Calculated properties

* TaSi2, (0001) film, about 9 Å thick: GGA-PBEsol calculated band gap 0.00 eV
* monoclinic InSe (C2/m, no. 12), 2D form, number of layers: 2: PBE+D3(BJ) calculated band gap 1.47 eV [measured: InSe (gamma, layered, R3m): optical gap 1.55 eV (few layers, 4 layers, 300 K, photoluminescence)]
* C (Fmmm, no. 69), 2D form, 1 layer thick: optB88-vdW calculated band gap 0.00 eV [measured: C (graphene, P6/mmm): band gap 0.0 eV (monolayer)]
* SnPb₅O₆ (Pm, no. 6): LDA calculated band gap 0.75 eV
* ordered Mg₀.₂₅Cd₀.₅Hg₀.₂₅Se (010) (Cm, no. 8), film thickness 4.3 Å: GGA-PBEsol calculated band gap 1.90 eV
* ordered Cs₁.₅Rb₀.₅O (Pn-3m, no. 224): LDA calculated band gap 1.58 eV
* InGa3N4 (P-43m): GGA-PBE calculated band gap 0.84 eV [measured: In0.25Ga0.75N (alloy, wurtzite, P63mc): band gap 2.71 eV (film, spectroscopic ellipsometry)]
* columbite TiO₂ (001), film thickness 4.9 Å: PBE+U calculated band gap 2.50 eV [measured: TiO2 (Pbcn): band gap 3.18 eV (powder, nanostructure, valence-loss EELS and UV-VIS diffuse reflectance)]
* Fe₂AsI (P4mm, no. 99): HSEsol calculated band gap 0.00 eV
* LiHg₃ (0001) (P6₃/mmc, no. 194), film thickness 7.2 Å: r²SCAN calculated band gap 0.00 eV [measured: bulk LiHg3 (DO_19, P63/mmc): band gap 0 eV (a metal, no gap)]
* Tc (Fm-3m): AM05 calculated band gap 0.00 eV [measured: Tc (hcp, P63/mmc): band gap 0 eV (a metal, no gap)]
* In₂Sc₄YN₇ (Cm, no. 8): mBJ calculated band gap 1.81 eV
* orthorhombic BaCl₂ (001) (Pnma, no. 62), film thickness 18.7 Å: PBE0@PBE calculated band gap 7.12 eV
* ZnCd₂Te₃ (11-20) (P3m1, no. 156), film thickness 9.0 Å: GLLB-SC calculated band gap 2.68 eV
* Cu₂Th (10-11) (P6/mmm, no. 191), film thickness 10.1 Å: r²SCAN calculated band gap 0.00 eV
* WTaO₄ (010) (Cmmm, no. 65), film thickness 10.7 Å: GGA-PBE calculated band gap 0.00 eV
* Al₂SrSi₂ (11-20) (P-3m1, no. 164), film thickness 8.4 Å: PBE+D3 calculated band gap 0.44 eV
* ordered CdSe₀.₅Te₀.₅ (11-20) (R3m, no. 160), film thickness 4.5 Å: HSE06@PBE calculated band gap 2.61 eV
* SnHfO₄ (Cmmm, no. 65): r²SCAN calculated band gap 3.03 eV
* ordered MoSe₀.₅Te₁.₅ (Pmm2, no. 25): HSE06@PBE calculated band gap 1.05 eV
* ordered RbO₃I₀.₅Br₀.₅ (R3m, no. 160): r²SCAN calculated band gap 3.81 eV
* NaSn2As2 (R-3m), (11-20) surface, 6.1 Å film: GGA-PBEsol calculated band gap 0.00 eV [measured: bulk NaSn2As2 (R-3m): band gap 0 eV (metallic, no gap)]
* ordered ZnS₀.₅Se₀.₅ (Cm, no. 8): r²SCAN calculated band gap 2.26 eV
* Sb4Se3Te3 (Cm), sheet, 1 layer: HSE06@PBE calculated band gap 0.96 eV [measured: bulk Sb2Se1.5Te1.5 (alloy): optical gap 0.09 eV (optical properties)]
* ordered Cd₀.₂₅Mg₀.₂₅Zn₀.₅Se (P-42m, no. 111): r²SCAN+D3(BJ) calculated band gap 1.77 eV
* MoAsF (R3m, no. 160), 2D form, 1 layer thick: GGA-PBE calculated band gap 1.14 eV
* PtHfS₄ (P2/m, no. 10), 2D form, number of layers: 2: GLLB-SC (remark: doubtful: the cells may differ in a second way, such as a distortion that only some of them made, so their differences needn't come from the stated change) calculated band gap 1.55 eV
* ordered In₀.₂₅Al₀.₇₅ (110) (Pmmm, no. 47), film thickness 9.6 Å: GGA-PBEsol calculated band gap 0.00 eV
* Sn₄Cu₃Au (010) (C2/m, no. 12), film thickness 6.3 Å: WC calculated band gap 0.00 eV
* Hg₂CdTe₃ (Imm2, no. 44): AM05 calculated band gap 0.00 eV
* rock salt CsBr: LDA calculated band gap 4.34 eV [measured: CsBr (Pm-3m): band gap 7.3 eV]
* ordered W₀.₆Mo₀.₄Si₂ (100) (C2/m, no. 12), film thickness 8.3 Å: rVV10 calculated band gap 0.00 eV